Calculated properties

- ErFeGa5 (P4/mmm): PET-OMat-S (machine-learned potential) volume 17.3 Å³ per atom
- In4SbAs3Si4S4 (R3m): DFT-r2SCAN volume 25.0 Å³ per atom
- trigonal CoAuCu<sub>4</sub>Sn<sub>6</sub> (No. 164), 5 GPa: DFT-PBEsol volume 17.7 Å³ per atom
- Hg5ZnS4TeSe (Pm): PET-MAD-S 1.6 (machine-learned potential) volume 26.9 Å³ per atom
- Heusler NbCo2Al (Fm-3m), at 4 GPa: DFT-r2SCAN volume 12.9 Å³ per atom
- tetragonal WPd<sub>3</sub> (No. 123): BEEF-vdW volume 15.7 Å³ per atom
- cubic V<sub>6</sub>RuCo (No. 200), under uniaxial strain of -0.5% in the [001] direction: PET-OMat-S (machine-learned potential) volume 13.1 Å³ per atom
- tetragonal YbMn<sub>2</sub>Ga<sub>2</sub> (No. 139): MS-B86bl (remark: not the ground state) volume 18.0 Å³ per atom
- tetragonal BiO<sub>2</sub> (No. 136), initial structure: rutile: MS-B86bl volume 15.8 Å³ per atom; vs lab value: BiO2 (P21/m): volume = 23.80 Å³/atom (298 K, diffraction)
- Mn5Ir4 (I4/mmm), at 3 GPa: DFT-HSE06 (remark: not the ground state; doubtful: the cell isn't fully relaxed) volume 14.3 Å³ per atom
- tetragonal TaW<sub>7</sub> (No. 139): HISS+SOC volume 16.0 Å³ per atom
- hexagonal Ni<sub>3</sub>Co (No. 194), biaxial ε<sub>∥</sub> = -2.4%, (0001) plane: DFT-r2SCAN volume 10.2 Å³ per atom
- monoclinic Bi<sub>4</sub>In<sub>4</sub>Se<sub>8</sub>TeS<sub>3</sub> (No. 6): rev-vdW-DF2 volume 27.4 Å³ per atom
- trigonal Cd<sub>3</sub>SeTe<sub>2</sub> (No. 164): BLYP volume 29.2 Å³ per atom
- rhombohedral DyInSe<sub>2</sub> (No. 166): DFT-HSE06 volume 28.5 Å³ per atom
- tetragonal ScNbP<sub>2</sub> (No. 123): DFT-PBEsol volume 16.6 Å³ per atom
- tetragonal CoPt<sub>6</sub>Sn (No. 123), biaxial ε<sub>∥</sub> = +2%, (001) plane: PET-OMat-S (machine-learned potential) volume 15.9 Å³ per atom
- rhombohedral Hf<sub>2</sub>MnCo<sub>3</sub> (No. 166), biaxial ε<sub>∥</sub> = -1.5%, (0001) plane: DFT-PBEsol volume 12.9 Å³ per atom
- monoclinic Hf<sub>2</sub>TaS<sub>5</sub>Te (No. 8): rev-vdW-DF2 volume 22.5 Å³ per atom
- tetragonal Sr<sub>2</sub>TeSe<sub>2</sub> (No. 139), 4 GPa: vdW-DF-cx volume 27.6 Å³ per atom
- InGa5N3As3 (Pmm2): DFT-r2SCAN volume 17.2 Å³ per atom
- YSeF (P63/mmc): DFT-PBEsol volume 20.9 Å³ per atom; vs lab value: YSeF (Pnma): volume = 21.28 Å³/atom (diffraction)
- PbFe2ZrO6 (R32): DFT-PBEsol (remark: doubtful) volume 10.8 Å³ per atom
- orthorhombic Sc<sub>2</sub>TaCo (No. 44), biaxial ε<sub>∥</sub> = +1%, (010) plane: DFT-HSE06 volume 18.4 Å³ per atom
- orthorhombic Au<sub>6</sub>InGe (No. 69): DFT-r2SCAN volume 18.5 Å³ per atom
- hexagonal YPd<sub>2</sub>Al<sub>3</sub> (No. 191): DFT-r2SCAN volume 17.4 Å³ per atom
- tetragonal MgCdSnPbS<sub>4</sub> (No. 82): DFT-HSE06 volume 29.1 Å³ per atom
- B7N3P3As (Imm2), +0.8% uniaxial strain along [001]: GFN1-xTB (tight binding) volume 9.4 Å³ per atom
- Ni3Ag2Ga (Cmmm): DFT-r2SCAN volume 13.2 Å³ per atom
- monoclinic Na<sub>3</sub>TaF<sub>8</sub> (No. 15), 6 GPa: DFT (LDA) volume 10.6 Å³ per atom; vs lab value: Na3TaF8 (C2/c) at ambient pressure: volume = 12.28 Å³/atom (153 K, diffraction)
- tetragonal RaCrS<sub>2</sub> (No. 129): DFT (LDA) volume 23.2 Å³ per atom
- monoclinic Ba<sub>2</sub>CN<sub>2</sub>Cl<sub>2</sub> (No. 12): DFT-r2SCAN volume 24.9 Å³ per atom